| Formula | Symmetry | System | Method | Remark | Result | experiment |
|---|---|---|---|---|---|---|
| Sc$_6$Cr$_2$InS$_3$ | C2/m | - | r2SCAN+rVV10 | not the ground state | net moment 0.67 μB/atom | - |
| TaTiGe | Fmmm | - | vdW-DF-C09 | - | calculated band gap 0.00 eV | - |
| ordered CdSe$_{0.625}$Te$_{0.375}$ | P3m1 | - | DFT-LDA | doubtful: it includes the strain energy of another functional's geometry | energy of formation -0.44 eV/atom | - |
| In2Al2N3Sb | Pm | - | r²SCAN | - | volume 16.6 Å³/atom | - |
| Ti$_2$RuZn | P4/mmm | under uniaxial strain of +1% in the [001] direction | HSE | - | calculated band gap 0.00 eV | - |
| ordered GaSb$_{0.875}$P$_{0.125}$ | F-43m | - | GGA-PBEsol | - | highest zone-centre vibration of the computed cell 290.9 cm⁻¹; energy of mixing from GaP and GaSb in the F-43m structure 30.02 meV/atom | - |
| AuZn$_3$ | Pm-3m | - | GGA-PBEsol | - | elastic constant C44 25.93 GPa; Poisson's ratio (Hill average) 0.400; longitudinal speed of sound in a polycrystal 3.690 km/s; transverse speed of sound in a polycrystal 1.505 km/s; elastic Debye temperature 207.6 K | - |
| tetragonal barium dioxide | - | biaxial ε$_∥$ = -1.5%, (110) plane | PET-OMat-S (machine-learned potential) | - | volume 16.9 Å³/atom | unstrained BaO2 (I4/mmm): volume 16.52 Å³/atom (diffraction) |
| PbHg$_2$ZnTe$_3$S | Pmm2 | - | r²SCAN | - | volume 33.7 Å³/atom | - |
| Sn2Ge3S2Se3 | R3m | -0.75% uniaxial strain along [0001] | DFT-LDA | doubtful: it relaxed to a cell whose proportions differ from the given one's by over 8% | energy relative to the unstrained cell 0.186 meV/atom; uniaxial stress, positive in tension -0.359 GPa | - |
| 2H-molybdenum(IV) telluride | - | - | DFT-LDA | - | energy of formation -0.29 eV/atom | MoTe2 (P21/m): formation enthalpy -84 kJ/mol (powder, 298.15 K, quoted from O'Hare and Hope) |
| GaAlBAs$_3$ | P3m1 | biaxial ε$_∥$ = +3%, (0001) plane | SevenNet-0 (machine-learned potential) | - | energy relative to the unstrained cell 14.02 meV/atom; mean in-plane stress, positive in tension 3.643 GPa | - |
| cubic indium mononitride | - | - | GGA-PBEsol | - | volume 15.5 Å³/atom | InN (P63mc): volume 15.39 Å³/atom (diffraction) |
| Sc$_6$Ir$_3$Cu$_2$Ag | Immm | - | PET-OMat-S (machine-learned potential) | - | shear modulus (Hill average) 44.72 GPa; Young's modulus (Hill average) 119.5 GPa; highest zone-centre vibration of the computed cell 275.5 cm⁻¹; energy of mixing from Sc2IrCu and Sc2IrAg in the Fm-3m structure 0.309 meV/atom; Poisson's ratio (Hill average) 0.336; longitudinal speed of sound in a polycrystal 4.595 km/s | - |
| CaBiS$_2$Br | C2/m | - | GW (G₀W₀@PBE) | - | calculated smallest direct gap 3.224 eV | - |
| magnesium carbonate | P321 | under uniaxial strain of +1% in the [0001] direction | PET-MAD-S 1.6 (machine-learned potential) | - | energy relative to the unstrained cell 0.428 meV/atom; uniaxial stress, positive in tension 1.459 GPa | - |
| AlBN2 | Pm | +1.5% biaxial strain in the (100) plane | DFT-LDA | - | energy relative to the unstrained cell 3.695 meV/atom; mean in-plane stress, positive in tension 4.374 GPa | - |
| AlGa$_5$N$_3$P$_3$ | Cm | - | BEEF-vdW | - | volume 16.2 Å³/atom | - |
| Sc$_2$TlO$_4$F | C2/m | - | GGA-PBEsol | - | calculated band gap 1.66 eV | - |
| Ba$_2$TiPtO$_6$ | Fm-3m | - | r²SCAN | - | bulk modulus 179 GPa | - |
| MgAg$_2$SnS$_4$ | P-42m | - | r2SCAN+D3(BJ)-ATM | - | lowest optical phonon at the zone centre (negative if imaginary) 27.46 cm⁻¹ | - |
| Ag2Al2STe2Se | C2 | - | HSE | - | calculated band gap 2.11 eV | - |
| YPd$_6$Si | P4/mmm | - | GGA-PBEsol | - | lowest optical phonon at the zone centre (negative if imaginary) 46.44 cm⁻¹ | - |
| Cu$_2$Sc$_2$SO$_3$ | Cm | - | GGA-PBEsol | - | transverse speed of sound in a polycrystal 2.795 km/s; elastic Debye temperature 395.5 K | - |